I6 Mn1 Ti1 (R3, No. 146) / rev-vdW-DF2 / volume 34.8 Å³/atom
Cd1 Se2 Zn1 (R3m, No. 160) / DFT-PBE / volume 26.5 Å³/atom
Ni3 Pd2 (Immm, No. 71) / MEAM (force field) / volume 12.6 Å³/atom
hexagonal La2O3 / DFT-r2SCAN / volume 16.4 Å³/atom; vs lab value: La2O3 (Ia-3): volume = 18.62 Å³/atom (diffraction)